crystal  symmetry  case  measured  functional  remark  result
WRu3C4  R3m  -  -  HSE06  without LO-TO splitting  highest zone-center phonon frequency 785 cm⁻¹
Zr2VFe3  No. 166  -  -  r²SCAN  doubtful  density of states within about 0.2 eV of the Fermi level 0.750 states/eV per atom; spin polarisation near the Fermi level 24.65 %; largest spin moment on one atom 2.446 μB
V4W  No. 166  -  -  PBEsol  -  lowest optical phonon at the zone centre (negative if imaginary) 185.5 cm⁻¹
InSnSb2  No. 166  -  -  LAK  doubtful  density of states within about 0.2 eV of the Fermi level 0.526 states/eV per atom
GeSi2C2Sn  No. 119  -  -  LDA  -  volume 15.1 Å³ per atom
MgZn4Se3Te2  R3m  -  -  HSE06  -  mean electron effective mass 0.15 electron masses
MgY3N  Pm-3m  -  -  r²SCAN  -  lattice constant a 4.880 Å; density 4.359 g/cm³; mean distance to the nearest neighbour 2.642 Å; shortest distance from Mg to its first shell of neighbours 3.450 Å; longest distance from Mg to its first shell of neighbours 3.450 Å
Ru3Si  No. 225  -  -  PBEsol  -  density of states within about 0.2 eV of the Fermi level 1.351 states/eV per atom; mean Fermi velocity 2.433 10⁵ m/s; spin polarisation near the Fermi level 7.49 %; largest spin moment on one atom 0.936 μB
ScGaO3  R32  -  -  PBEsol  -  shear modulus (Hill average) 83.97 GPa; Young's modulus (Hill average) 221.1 GPa; elastic constant C11 338.6 GPa; elastic constant C12 162.0 GPa; elastic constant C13 131.8 GPa
Ru5Cu3  P-6m2  on the lattice of Ru5Pt3  -  HSEsol  -  density of states within about 0.2 eV of the Fermi level 0.609 states/eV per atom
TiRh2Al3  No. 6  -  -  r²SCAN  -  mean distance from the Rh site to its first shell of neighbours 2.721 Å
Sc3C2  No. 166  in the unit cell of Sc3N2  -  HSE06  without LO-TO splitting  highest zone-center phonon frequency 701 cm⁻¹
SrZn5  No. 191  in the unit cell of SrPt5  -  r²SCAN  -  density of states within about 0.2 eV of the Fermi level 0.345 states/eV per atom
Hf2Se4IBr3  No. 1  -  -  rVV10  doubtful  hole mass (harmonic mean over directions) 1.457 m_e
GeSn3O4  Amm2  -  -  r²SCAN+rVV10  -  formation energy -1.34 eV per atom
YAlCO  No. 186  -  -  MACE-MPA-0+D3(BJ) (machine-learned potential)  -  lowest optical phonon at the zone centre (negative if imaginary) 97.02 cm⁻¹
BeMg4S3Te2  R3m  -  -  HSE06  -  theoretical smallest direct gap 2.005 eV
CdAl2Se3Te  No. 1  -  -  r²SCAN  -  volume 27.8 Å³ per atom
Sr2HfO4  Pbam  -  -  CAM-B3LYP  -  volume 15.0 Å³ per atom
Cs2SnF6  No. 164  -  -  HSE06  -  theoretical smallest direct gap 8.002 eV
AgAlO2  No. 194  -  volume = 11.09 Å³/atom (diffraction)  r²SCAN  -  volume 11.0 Å³ per atom
GaAl3N4  No. 215  at 20 GPa  -  PET-OMat-S (machine-learned potential)  -  mean lattice thermal conductivity at 300 K 161.3 W/(m K); mean lattice thermal conductivity at 300 K with a single isotope of each element 173.7 W/(m K)
HfZr2SiO8  No. 121  at 15 GPa  -  r²SCAN  -  volume 10.1 Å³ per atom
SnMgSe2  No. 186  -  -  r²SCAN+rVV10  -  lowest optical phonon at the zone centre (negative if imaginary) 22.38 cm⁻¹
K2NiF4-type Ca2SiO4  -  +3% biaxial (100) strain at constant perpendicular cell length  -  MACE-MPA-0 (machine-learned potential)  -  energy relative to the unstrained cell 20.50 meV/atom; mean in-plane stress, positive in tension 9.072 GPa
MgGeF4  No. 38  -  -  LDA+SOC  -  hole mass (harmonic mean over directions) 2.105 m_e
AlInSe2  P4/mmm  -  -  RPA@r²SCAN  -  energy of mixing from InSe and AlSe in the Fm-3m structure 61.29 meV/atom
Sr2PdO4  Cmmm  -  -  vdW-DF3-opt1  -  theoretical smallest direct gap 0.850 eV
B1 PbS  -  -  a = 5.93 Å (rock salt, 298 K), density = 7.5 g/cm³ (300 K)  HSE06  -  lattice constant a 5.968 Å; density 7.475 g/cm³; mean distance to the nearest neighbour 2.984 Å; shortest distance from S to its first shell of neighbours 2.984 Å; longest distance from S to its first shell of neighbours 2.984 Å
PbCdZn6Se8  No. 111  -  -  PBEsol  without LO-TO splitting  highest zone-center phonon frequency 219 cm⁻¹
TaNbW4Mo2  P-4m2  -  -  PBEsol  -  bulk modulus 281 GPa
NaMgZnBO3Br2  R3  -  -  HSE06  -  volume 21.4 Å³ per atom